Computed values

compound  space group  case  measured  functional  remark  result
rhombohedral Ba2LaRuO6  R-3, rhombohedral  [0001] axis strained uniaxially by -1%  unstrained Ba2LaRuO6 (P-1): volume = 15.59 Å³/atom (diffraction)  HSE06 hybrid DFT  not the ground state  cell volume per atom 15 A^3/atom
monoclinic CuAl2Se3Cl  Cm, monoclinic  -  -  TPSS  doubtful: it includes the strain energy of another functional's geometry  formation energy per atom -0.8 eV per atom
tetragonal MgIrGa  I4mm, tetragonal  +2% (001) biaxial strain  -  DFT (PBEsol)  -  lowest zone-center optical phonon frequency (negative if imaginary) 157.6 cm^-1
monoclinic CuNbO3  C2/m, monoclinic  -  smallest direct gap = 2.09 eV (powder, diffuse reflectance)  DFT (PBEsol)  -  calculated direct band gap 1.146 eV
orthorhombic In3As2Sb  Cmc21, orthorhombic  -  -  r2SCAN meta-GGA  -  cell volume per atom 31 A^3/atom
orthorhombic HfZrNi4Cu6  Immm, orthorhombic  -  -  DFT-LDA  -  DOS within ~0.4 eV of EF 0.589 states/eV per atom
Ga2AlPAs2  I-4m2  +1.6% biaxial strain in the (001) plane  -  BEEF-vdW  -  cell volume per atom 23 A^3/atom
orthorhombic palladium diantimonide  Pnnm, orthorhombic  [010] axis strained uniaxially by -2.4%  -  optB86b-vdW  -  DOS within ~0.2 eV of EF 0.381 states/eV per atom; strain energy Es 5.478 meV atom⁻¹; uniaxial stress (+ tensile, − compressive) -3.123 GPa
monoclinic Ba2ZnO2BrCl  Cm, monoclinic  -  -  MACE-MPA-0 (machine-learned potential)  -  transverse sound velocity vt of the polycrystalline aggregate 1.616 km/s; elastic Debye temperature θD 183.8 K
trigonal Cu4SSeTe2  P3m1, trigonal  -  -  HSE06 hybrid DFT  -  cell volume per atom 22 A^3/atom
tetragonal AgCuZnGeTe4  I-4, tetragonal  under biaxial strain of +1.5% in the (001) plane, other dimensions fixed  -  DFT (PBEsol)  without LO-TO splitting  highest phonon wavenumber at q = 0 (without LO–TO splitting) 207 cm^-1
monoclinic BaSr2Pb3S6  C2/m, monoclinic  -  -  MACE-MPA-0+D3(BJ) (machine-learned potential)  without LO-TO splitting  highest phonon wavenumber at q = 0 (without LO–TO splitting) 233 cm^-1